crystal, symmetry, system, functional, remark, result, experiment
RbIrS2, "R-3m, no. 166", -, WC, -, volume 20.5 Å³/atom, -
ZrTi2Mo, "P4/mmm, no. 123", -, PET-OMat-S (machine-learned potential), -, volume 18.2 Å³/atom, -
BaPdSiGe2, "Fmm2, no. 42", -, WC, -, volume 20.7 Å³/atom, -
ScGaAlN3, "P3m1, no. 156", -1.5% (0001) biaxial strain, PET-MAD-S 1.6 (machine-learned potential), -, volume 9.4 Å³/atom, -
Ga3AlPAs3, "Pmm2, no. 25", +0.5% (001) biaxial strain, revM06, -, calculated smallest direct gap 3.249 eV, -
Cu2VS4, "P-42m, no. 111", -, mBEEF, doubtful: it includes the strain energy of another functional's geometry, formation energy -0.52 eV/atom, -
WTiSi3C5, "P3m1, no. 156", -1.6% [11-20] uniaxial strain, hybrid DFT (HSE06), "doubtful: the cells may differ in a second way, such as a distortion that only some of them made, so their differences needn't come from the stated change", "density of states within about 0.2 eV of the Fermi level 0.138 states/eV per atom; energy relative to the unstrained cell -0.635 meV/atom; uniaxial stress, positive in tension -4.198 GPa", -
t-selenium, -, under an applied pressure of 4 GPa, DFT (LDA), -, volume 21.0 Å³/atom, Se (P3121) at ambient pressure: volume 26.10 Å³/atom (diffraction)
platinum digermanide, "Fm-3m, no. 225", lattice parameters set to PtSn2 values, optB86b-vdW, -, density of states within about 0.2 eV of the Fermi level 0.576 states/eV per atom; mean Fermi velocity 6.971 10⁵ m/s, -
Zn2Sn2Se3Te, "Cm, no. 8", -, DFT (PBEsol), -, formation energy -0.36 eV/atom, -
Al5N2PAs2, Cm, -, hybrid DFT (HSE06), -, calculated band gap 1.39 eV, -
cubic calcium zirconium oxide, "Pm-3m, no. 221", -, hybrid DFT (HSE06), -, density 4.312 g/cm³; mean distance to the nearest neighbour 2.221 Å; lattice constant a 4.102 Å; mean distance from the Zr site to its 6 nearest neighbours 2.051 Å, "a = 4.02 Å (diffraction); CaZrO3 (perovskite type, Pnma): density 4.621 g/cm³ (X-ray cell volume)"
full-Heusler ScCo2Sn, -, -1.5% (001) biaxial strain, r2SCAN+SOC, -, net magnetic moment 0.28 μB/atom, unstrained ScCo2Sn (Fm-3m): saturation moment per atom 0.255 μB (at 4.2 or 5 K)
fluorite CdF2, Fm-3m, -, DFT (LDA), -, shear modulus (Hill average) 36.61 GPa; Young's modulus (Hill average) 100.3 GPa; elastic constant C11 204.7 GPa; elastic constant C12 90.53 GPa; elastic constant C44 26.98 GPa, "shear modulus 33 GPa, C11 184 GPa (cubic), C12 67 GPa (cubic), C44 22 GPa (fluorite, single crystal, 295 K)"
GaSeI, "C2/m, no. 12", -, DFT (LDA), without LO-TO splitting, highest zone-center phonon frequency 280 cm-1, -
TlSbTeO6, "P312, no. 149", "+2% (0001) biaxial strain, out-of-plane dimension fixed", hybrid DFT (HSE06), -, calculated smallest direct gap 2.857 eV, -
TiMo, Fd-3m, -, r2SCAN-L, -, calculated band gap 0.00 eV, -
nickel monosulfide, "R-3m, no. 166", -, BEEF-vdW, -, volume 17.3 Å³/atom, NiS (R3m): volume 13.96 Å³/atom (diffraction)
PbBiO2F, "P21/m, no. 11", "+1.5% strain along the [001] axis, no transverse cell relaxation", SevenNet-l3i5 (machine-learned potential), -, "energy relative to the unstrained cell 0.808 meV/atom; uniaxial stress, positive in tension 0.834 GPa", -
Ga2Al2NSb3, Cm, -, PET-OMat-S (machine-learned potential), -, lowest optical phonon at the zone centre (negative if imaginary) 38.09 cm⁻¹, -
Ca4Cd, "I4/m, no. 87", -, DFT (PBEsol), -, volume 35.2 Å³/atom, -
Ge2N2O, "Cmc21, no. 36", -0.8% (001) biaxial strain, DFT (PBEsol), -, "energy relative to the unstrained cell 1.026 meV/atom; mean in-plane stress, positive in tension -1.491 GPa", -
RbCsNa2SeS, "Imm2, no. 44", -, DD-r2SCANH, -, calculated band gap 4.28 eV, -
PbCd5Se6, "C2/m, no. 12", lattice parameters set to PbSn5Se6 values, SevenNet-l3i5 (machine-learned potential), "doubtful: a control may not isolate what it is meant to, or may not be quite as described; without LO-TO splitting", highest zone-center phonon frequency 159 cm-1, -